| crystal | space group | case | theory | result | experimental value |
|---|---|---|---|---|---|
| SnMoTeO₈ | P3m1 | - | PBE+D3(BJ) | density ρ 4.332 g/cm^3; average nearest-neighbor distance 1.813 Å; lattice constant a 5.795 Å; lattice parameter c 6.197 Å; average of the 6 shortest interatomic distances from the Sn site 2.042 Å | - |
| CoPt₃Ge₄ | Pm | - | MACE-MPA-0 (machine-learned potential) | shear modulus (VRH average) 53.64 GPa; VRH Young's modulus 143.8 GPa | - |
| MnCoB₂ | P2₁/m | - | DFT-PBE | magnetization M 0.47 μ_B/atom | Co0.5Mn0.5B (alloy, Pnma): saturation moment per atom 0.4245 μB (VSM) |
| Al₂AsBi | R3m | - | DFT-r2SCAN | volume 27.4 Å^3/atom | - |
| Mg₂SO | P4/mmm | (001) in-plane biaxial strain of +1%, no out-of-plane cell relaxation | HSE06@PBE | theoretical direct band gap 4.515 eV | - |
| Ga₅BN₄Sb₂ | P3m1 | - | r2SCAN+rVV10 | theoretical bandgap energy 0.00 eV | - |
| Na₂TaNbO₆ | R3̄ | - | MACE-MPA-0+D3(BJ) (machine-learned potential) | volume 12.0 Å^3/atom | - |
| cadmium metastannate | R32 | +2% equibiaxial strain in (112̄0) | HSE06@PBE | theoretical direct band gap 1.735 eV | unstrained CdSnO3 (Pnma): optical gap 3.0 eV (at an unstated temperature) |
| sodium bismuth sulfide | R3̄m | -1% equibiaxial strain in (0001) | PET-OMAD-S (machine-learned potential) | volume 23.2 Å^3/atom | - |
| fergusonite yttrium niobate | - | - | DFT-PBEsol | lattice constant a 6.998 Å; unit-cell edge length b 10.91 Å; lattice parameter c 5.057 Å; density ρ 5.632 g/cm^3; average nearest-neighbor distance 1.951 Å; conventional unit cell angle β 131.3 deg | a = 7.645, b = 10.999, c = 5.317 Å (structure refinement by Weitzel & Schröcke, on the paper's own axes), density 5.57 g/cm³ (β-fergusonite, calculated from cell) |
| Pb₁₁Bi | Pmm2 | uniaxial strain ∥ [001]: -1.6% | DFT-PBEsol | density ρ 11.64 g/cm^3 | - |
| WMoS2Te2 | P3m1 | +2.25% shear strain between [1-100] and [11-20] | rev-vdW-DF2 | strain energy 2.351 meV/atom; shear stress τ 1.551 GPa | - |